First-principles data

When ScFe2Ga4 (I4/mmm) (under an applied pressure of 6 GPa) is calculated with PBEsol, the lattice parameter a is 6.210 Å, the lattice parameter c is 4.902 Å, the mass per unit volume is 7.652 g/cm³, the mean NN distance is 2.496 Å, the shortest Fe nearest-neighbour distance is 2.451 Å and the distance from Fe to its farthest first-shell neighbor is 2.553 Å.
We ran rev-vdW-DF2 on Sb2SSeTe (C2/m) (-3% biaxial strain in the (100) plane) and found that its lattice parameter a is 20.16 Å, its b lattice parameter is 3.968 Å, its lattice parameter c is 6.869 Å, its mass per unit volume is 5.854 g/cm³, its mean NN distance is 2.835 Å and its shortest Te nearest-neighbour distance is 2.953 Å.
We ran r2SCAN+rVV10 on Pb7SiC4 (P3m1) (at 2 GPa) and found that its lattice parameter a is 3.570 Å, its lattice parameter c is 24.98 Å, its mass per unit volume is 9.198 g/cm³, its mean NN distance is 2.172 Å, its shortest C nearest-neighbour distance is 1.316 Å and its distance from C to its farthest first-shell neighbor is 2.272 Å.
When MgH12TeO9 (R3) is calculated with PBEsol, the lattice parameter a is 8.931 Å, the lattice parameter c is 8.533 Å, the mass per unit volume is 2.603 g/cm³ and the mean NN distance is 1.171 Å. In experiments on it, a = 9.029, c = 8.979 Å.